compound  space group  system  measured  theory  calculated minimum direct band gap [eV]
lanthanum yttrium oxide(11-20) surface  P3m1  thickness t = 3.8 Å  -  PBE0@PBE  5.310
monoclinic HfO2  P21/c  (010) surface, 10.4 Å film  bulk HfO2 (monoclinic, P21/c): smallest direct gap 5.61 eV (powder, 300 K, diffuse reflectance)  r2SCAN  2.284
α-platinum dioxide  P-3m1  sheet, 3 ML  -  LDA (VWN)  1.941
SnBiSbTe4  R3m  sheet, 2 layers  -  r2SCAN+rVV10  0.566
BiSbSeTe2  R3m  sheet, 2 ML  -  HSE06@PBE  0.784
layered alpha-lithium aluminate(11-20) surface  -  thickness t = 7.0 Å  -  PBEsol  3.288
Na2Se3  Cmc21  (110) surface, 17.3 Å film  -  PBEsol  0.744
γ-GaSe  R3m  sheet, 3 layers  GaSe (R3m): band gap 3.5 eV (film, doped, 1 layer, 77 K, Scanning tunnelling spectroscopy)  HSE06@PBE  2.124